Computed values

| crystal | space group | case | theory | remark | result | measured |
|---|---|---|---|---|---|---|
| RbLi2BO3 | R32 | - | r2SCAN meta-GGA | - | volume per atom 14.9 Å^3/atom | - |
| Y3SbSe3 | Pm-3m | - | r2SCAN meta-GGA | - | volume per atom 29.1 Å^3/atom | - |
| ZrMnPO | P4/nmm | - | r2SCAN+rVV10 | - | largest local moment 2.89 μ_B; volume magnetization μ0M 0.00 T; unsigned degree of spin polarisation at EF 0.0 %; E(lowest non-FM order) − E(FM) -34 meV per magnetic atom | - |
| tetragonal zircon BiVO4 | I41/amd | temperature: 1200 | PET-MAD corrected by r2SCAN, by classical dynamics at 300 K | - | linear thermal expansion coefficient at 300 K from molecular dynamics with a DFT-corrected potential 9.8 10⁻⁶/K | - |
| Li4TiO4 | P-43m | - | HSE06 hybrid DFT | - | volume per atom 9.4 Å^3/atom | - |
| TiTaMoO6 | P-31m | - | r2SCAN+U | - | formation enthalpy -2.87 eV per atom | - |
| Cs4AuCl3 | Pm-3m | - | r2SCAN meta-GGA | - | volume per atom 44.1 Å^3/atom | - |
| RbLiZrF6 | Cmcm | - | r2SCAN meta-GGA | - | magnetic moment per atom 0.00 Bohr magnetons per atom | - |
| LaYbSb | I4/mmm | - | r2SCAN+rVV10 | - | magnetic moment per atom 0.00 Bohr magnetons per atom | - |
| Gd2O | R-3m | - | r2SCAN meta-GGA | - | D_calc 8.45 g/cm^3; E_coh 5.59 eV per atom | - |
| MnTiSe2 | P-3m1 | - | r2SCAN meta-GGA | - | formation enthalpy -1.07 eV per atom | - |
| Li3FeSe2I2 | P-4m2 | - | HSE06 hybrid DFT | - | largest local moment 3.81 μ_B; volume magnetization μ0M 0.00 T; E(lowest non-FM order) − E(FM) -272 meV per magnetic atom | - |
| BeSiO3 | Pbcm | - | r2SCAN0 | - | formation enthalpy -3.06 eV per atom | - |
| AgCoCl3 | R32 | - | a test of r2SCAN+rVV10's magnetic order (no splitting calculated) | - | mean altermagnetic spin-splitting energy calculated with the HSE06 hybrid functional 0.000 eV | - |
| wulfenite (PbMoO4) | I41/a | - | r2SCAN meta-GGA | - | D_calc 6.79 g/cm^3; energy relative to competing phases -87 meV per atom; E_coh 5.28 eV per atom | density = 6.816 g/cm³ (wulfenite (scheelite type), 298 K, X-ray density, X-ray diffraction) |
| Eu2RhH5 | I4mm | - | r2SCAN meta-GGA | - | largest local moment 6.74 μ_B; volume magnetization μ0M 1.57 T; unsigned degree of spin polarisation at EF 97 %; E(lowest non-FM order) − E(FM) 9 meV per magnetic atom | - |
| Mg2CdSb2 | Cm | - | HSE06 hybrid DFT | - | computed Eg 0.00 eV | - |
| Li4PdN2 | Immm | - | r2SCAN meta-GGA | - | largest local moment 0.60 μ_B; volume magnetization μ0M 0.00 T; E(lowest non-FM order) − E(FM) -87.9 meV per magnetic atom | - |
| Gd10Mg4Zn5 | I4/m | - | r2SCAN meta-GGA | - | computed Eg 0.00 eV | - |
| NaAl(CO3)(OH)2 | Imma | - | HSE06 hybrid DFT | - | computed smallest valence-to-conduction band separation at the same k-point 7.15 eV; D_calc 2.43 g/cm^3; energy relative to competing phases -15 meV per atom | density = 2.46 g/cm³ (dawsonite, calculated from X-ray cell) |
| layered Li2MnO3 | - | - | HSE06 hybrid DFT | - | largest local moment 2.59 μ_B; volume magnetization μ0M 0.00 T; E(lowest non-FM order) − E(FM) -2 meV per magnetic atom | ordered moment = 2.345 μB (for Mn, 6 K, neutron powder diffraction) |
| LiZn4N3 | Imm2 | - | HSE06 hybrid DFT | - | computed smallest valence-to-conduction band separation at the same k-point 0.60 eV | - |
| MnI2 | Pnnm | - | r2SCAN+U+rVV10 | - | D_calc 5.10 g/cm^3; energy relative to competing phases 57 meV per atom | MnI2 (P-3m1): density = 5.01 g/cm³ |
| Mn9O8F2 | C2 | - | r2SCAN+U | the magnetic order is undecided | magnetic moment per atom 0.00 Bohr magnetons per atom | - |